With EAM (force field), we obtain for a (110)-oriented Fe2PtNi surface in Pmmm, #47 (8.6 Å film) a γ_surf of 2.13 J/m^2.
Calculations on a neutral Te-site vacancy (VTe) (site 3 of 5) in Bi2Sb2Te5Se in P1, #1 (30-atom cell, from the pure elements) with DFT (PBE) yield a ΔEf of 1.35 eV.
With DFT (PBE), we obtain for the (10-11) surface of MgAl4 in R-3m (5.0 Å film) a work function Φ of 4.01 eV.
Calculations on IrNiSi2 in Pmc21 with PET-OMat-S (machine-learned potential) yield a K0 of 186 GPa.
With MACE-MPA-0 (machine-learned potential), we obtain for a (010)-oriented HfTiSiGe surface in Pm, #6 (9.2 Å film) a γ_surf of 1.66 J/m^2.
With DFT (PBE), we obtain for a (100)-oriented PdNiSi2 surface in P21, #4 (9.1 Å film) a γ_surf of 0.84 J/m^2.
Calculations on the (110) surface of MgCdSe2 in I-42d (17.0 Å film) with DFT (r2SCAN) yield an electron affinity (EA) of 3.97 eV.
With HSEsol, we obtain for Cd7HgSe6Te2 in Amm2, #38 a calculated widest gap in the density of states around EF of 0.981 eV and a calculated energy gap between occupied and unoccupied states of 0.981 eV.
With DFT (r2SCAN), we obtain for a (100)-oriented W5Mo2 surface in Fmmm, #69 (7.9 Å film) an average nearest-neighbor distance of 2.564 Å, a slab thickness between the outermost nuclei of 6.186 Å and a shortest nearest-neighbor distance of 2.476 Å.
Calculations on CSi3 in Pm, #6 with GFN1-xTB (tight binding) yield a density of states within about 0.4 eV of the Fermi energy of 0.188 states/eV per atom.
Calculations on a neutral Si vacancy (site 1 of 4) in SnSi4Ge5 in R3m (30-atom cell) with DFT (r2SCAN) yield a density of states within about 0.4 eV of the Fermi energy of 0.190 states/eV per atom.
Measurements on Cu2S (monoclinic low chalcocite, P21/c) find a smallest direct gap of 1.28 eV (nanostructure, film, UV-visible reflectance). Calculations on Cu2S in P43212 with hybrid DFT (HSE06) yield a calculated Eg (direct) of 1.934 eV.
Calculations on a (10-10)-oriented KAlMo2O8 surface in P-3m1, #164 (4.9 Å film) with HSE06@PBE yield a calculated band gap Eg of 1.99 eV.
Calculations on a (11-20)-oriented CdSnPSb surface in R3m, #160 (8.7 Å film) with DFT (PBE) yield an electron affinity (EA) of 4.35 eV.
With PBE+D3(BJ), we obtain for HfZrSe3Te in Pm, #6 an average interlayer spacing of 6.261 Å.
Calculations on a (10-10)-oriented Fe2Ni surface in P-3m1, #164 (3.5 Å film) with DFT (PBE) yield a calculated band gap Eg of 0.00 eV.
With DFT (PBEsol), we obtain for a (100)-oriented SrCu2Ge2 surface in I4/mmm, #139 (6.3 Å film) a γ_surf of 1.15 J/m^2.
With vdW-DF-C09, we obtain for a (100)-oriented Co2AgCu4 surface in C2/m, #12 (15.8 Å film) a magnetic moment per atom of 0.47 Bohr magnetons per atom.
Calculations on Ta substituting for Mo (next to 6 Mo and 2 Ti) in Ti2Mo5 in Fmmm (5% Ta) with DFT (PBE) yield a density of states within about 0.4 eV of the Fermi energy of 0.901 states/eV per atom.
Calculations on a (110)-oriented Al2MnCu surface in P4/mmm, #123 (5.9 Å film) with DFT (r2SCAN) yield a density of states within about 0.2 eV of the Fermi energy of 0.471 states/eV per atom, a near-EF spin polarization of -51.74 % and a maximum local spin moment of 3.414 Bohr magnetons.
With DFT (PBEsol), we obtain for a (10-10)-oriented hexagonal Pd2Ge surface in P-62m, #189 (17.4 Å film) a work function Φ of 4.79 eV.
With PBE+D3(BJ), we obtain for a (11-20)-oriented Ga2CO surface in P3m1, #156 (8.3 Å film) (remark: doubtful) a work function Φ of 4.91 eV.
Calculations on substitutional Zn on the Al site (ZnAl) (site 1 of 3) in GaAl3N4 in Pmc21, #26 (1 in 12) with DFT (PBE) yield an a-axis lattice constant of 3.155 Å, a unit-cell edge length b of 10.98 Å, a length of lattice vector c of 5.095 Å, an average of the 4 shortest interatomic distances from the doping site of 2.027 Å and a relative change in volume per atom of 1.052 %.
With DFT (LDA), we obtain for a (100)-oriented NiCu6 surface in C2/m, #12 (12.4 Å film) a work function Φ of 5.00 eV.